Calculated properties

LiVSe3 in Cm | HSE06 | unit-cell parameter a: 12.92 angstrom | unit-cell parameter b: 3.889 angstrom | c: 5.828 angstrom | theoretical density: 3.755 g cm⁻³ | average nearest-neighbour interatomic distance: 2.298 angstrom | average Se nearest-neighbor distance: 2.250 angstrom
FePtNi2 in P4/mmm | r2SCAN | unit-cell parameter a: 3.660 angstrom | c: 3.660 angstrom | theoretical density: 12.47 g cm⁻³ | average nearest-neighbour interatomic distance: 2.588 angstrom
Ir2PtNi in I-4m2, +0.75% biaxial strain in the (001) plane | r2SCAN | unit-cell parameter a: 3.815 angstrom | c: 7.531 angstrom | theoretical density: 19.34 g cm⁻³ | average nearest-neighbour interatomic distance: 2.680 angstrom | distance from nickel to the closest atom in its first coordination shell: 2.680 angstrom | distance from nickel to the furthest atom in its first coordination sphere: 2.698 angstrom
orthorhombic InSbS₃ in Pnma | r2SCAN | unit-cell parameter a: 9.415 angstrom | unit-cell parameter b: 3.839 angstrom | c: 13.58 angstrom | theoretical density: 4.502 g cm⁻³ | average nearest-neighbour interatomic distance: 2.537 angstrom | mean interatomic distance between antimony and its 3 nearest neighbouring atoms: 2.542 angstrom; vs measured: a = 9.3, b = 3.816, c = 13.348 Å (cell quoted from ICSD 300207, on the paper's own axes)